First-principles data

Task: estimate the PBE result for L12 NbZn3.
Answer: atomic volume 15 Å^3/atom
As measured, it has a volume of 15.22 Å³/atom (diffraction).